Calculated properties

[SevenNet-l3i5 (machine-learned potential)] B1 P1 (space group Fmm2) (remark: doubtful: it includes the strain energy of another functional's geometry): ΔEf = -0.02 eV/atom [measured: B1 P1 (cubic, F-43m): formation enthalpy = -0.629 eV/atom (295 K, from violet phosphorus)]
[GGA-PBEsol] wurtzite GaAs (space group P63mc), +0.75% biaxial strain in the (0001) plane: cell parameter a = 4.040 Å, unit cell dimension c = 6.589 Å, D_calc = 5.157 g/cm^3, mean nearest-neighbour distance = 2.473 Å, shortest Ga–X distance (X in the first shell) = 2.473 Å, maximum distance from Ga to its first-shell neighbors = 2.474 Å [measured: unstrained GaAs (P63mc): a = 3.989, c = 6.564 Å (powder); unstrained GaAs (cubic, F-43m): density = 5307 kg/m³ (single crystal)]
[HSE06@PBE] Ge2 N4 Si1 (space group I-42d), +3% uniaxial strain parallel to [100]: calculated bandgap = 3.63 eV
[DFT-LDA] Cr1 Hf4 N5 (space group I4/m): density of states within about 0.2 eV of the Fermi energy = 0.458 states/eV per atom, spin polarization near the Fermi level = 17.95 %, largest single-site spin moment (m_max) = 2.105 μ_B
[GGA-PBEsol] Co1 Cu1 (space group P-6m2): average volume per atom = 10.9 Å³/atom
[r²SCAN] TaS2, sheet: work function = 5.16 eV
[optB88-vdW] Cu2 Ti1 W1 (space group P4mm): density of states within about 0.2 eV of the Fermi energy = 1.128 states/eV per atom, average Fermi velocity = 2.175 10⁵ m/s
[DFT-LDA] As1 Bi1 Na2 S6 Sn1 (space group P3): average electron effective mass = 0.47 m0
[AM05] B20 CrSi: density of states within about 0.2 eV of the Fermi energy = 1.041 states/eV per atom, largest single-site spin moment (m_max) = 0.000 μ_B
[revPBE] δ-TaN (space group Fm-3m) (remark: doubtful): density of states within about 0.2 eV of the Fermi energy = 0.388 states/eV per atom
[GGA-PBE] ferroelectric NaNO2: average volume per atom = 14.0 Å³/atom [measured: volume = 13.92 Å³/atom (diffraction)]
[PET-MAD-S 1.6 (machine-learned potential)] Au1 Cs2 I6 Sb1 (space group P4/mmm): ΔEf = -1.01 eV/atom